Simulation summary

CsErSe2 in R-3m, on the lattice of CsErS2; HSE06; largest spin moment on one atom: 2.968 μB
Ba3IrO6 in C2/m, +2.4% biaxial strain in the (010) plane; r2SCAN (remark: doubtful: two programs disagree under PBEsol); largest spin moment on one atom: 1.651 μB; energy relative to the unstrained cell: 8.084 meV/atom
CoMoO6Te in P2_12_12; r2SCANh (remark: not the ground state); largest spin moment on one atom: 2.748 μB; vs observed: ordered moment = 3.13 μB (for Co, 10 K, powder neutron diffraction)
HfO8TaTi2 in C2/m; HSE06; largest spin moment on one atom: 0.460 μB
Pd6MnNiS8 in P2/m, -0.5% uniaxial strain along [100]; HSE06; largest spin moment on one atom: 4.328 μB
MnCo2B4 in Immm, spins up-down-up-down; rMS-RPBEl; largest spin moment on one atom: 1.741 μB
rhombohedral bismuth ferrite, +3.6% shear deformation between [0001] and [11-20]; r2SCAN+rVV10; largest spin moment on one atom: 3.869 μB; energy relative to the unstrained cell: 2.010 meV/atom; shear stress: 1.458 GPa; vs observed: BiFeO3 (R3c): ordered moment = 3.9 μB (for Fe, give or take 0.2, including the spin that spreads onto neighbouring oxygen, at 5 K, by inelastic neutron scattering, on a single crystal)
BaNiO2 in P3_121, parallel magnetic moments; PBEsol; largest spin moment on one atom: 1.410 μB
ZnCoTe2 in P-4m2; HSE06; largest spin moment on one atom: 2.478 μB
copper molybdate-III, (001) in-plane biaxial strain of +2%; mBEEF; largest spin moment on one atom: 0.692 μB
AlMnSn in P4/nmm, AFM ↑↓↑↓; LDA; largest spin moment on one atom: 0.281 μB
Li2MnSe4Si in I-4; r2SCANh; largest spin moment on one atom: 4.444 μB
TiMnO3 in R3c; optB86b-vdW+U; largest spin moment on one atom: 4.606 μB; vs observed: ordered moment = 3.9 μB (for Mn, at 2 K, by neutron diffraction)
Cl3CuFeI in P1; r2SCAN (remark: not the ground state); largest spin moment on one atom: 3.757 μB
Gadox (gadolinium oxysulfide), (11-20) in-plane biaxial strain of +1.5%; PBEsol; largest spin moment on one atom: 6.779 μB; energy relative to the unstrained cell: 4.477 meV/atom; mean in-plane stress, positive in tension: 3.048 GPa; vs observed: unstrained Gd2O2S (P-3m1): ordered moment = 6.78 μB (powder, for Gd, 1.8 K, magnetisation plateau above 12 T)
Cu3KO12V4 in R-3; r2SCAN; largest spin moment on one atom: 0.820 μB
Cs2InCrCl6 in Fm-3m, on the lattice of Cs2InCrBr6; HSE06; largest spin moment on one atom: 2.937 μB
Eu3SnTe5Zn in R3m; r2SCAN; largest spin moment on one atom: 6.934 μB
RbCuMnTe2 in I-4m2, -1.2% uniaxial strain along [001]; r2SCAN; largest spin moment on one atom: 4.313 μB; energy relative to the unstrained cell: 0.445 meV/atom; uniaxial stress, positive in tension: -0.383 GPa
Ag3CrTe4 in P-43m; HSE06; largest spin moment on one atom: 3.224 μB
Fe2N3NaSr2 in Cc; PBEsol; largest spin moment on one atom: 1.875 μB
CaF12Ni4Sr in C2/m; PBEsol; largest spin moment on one atom: 1.693 μB
wolframite-type nickel molybdate, +1.6% [010] uniaxial strain; r2SCAN; largest spin moment on one atom: 1.642 μB; energy relative to the unstrained cell: 1.330 meV/atom; uniaxial stress, positive in tension: 2.711 GPa; vs observed: unstrained NiMoO4 (C2/m): ordered moment = 1.62 μB (for Ni, 1.5 K, neutron powder diffraction)
CrF6Hf in I4/mmm; N12; largest spin moment on one atom: 3.679 μB; magnetocrystalline anisotropy (positive for an easy axis): 0.141 meV/atom; magnetocrystalline anisotropy per volume (positive for an easy axis): 1.329 MJ/m³; orbital moment of the most magnetic element: -0.061 μB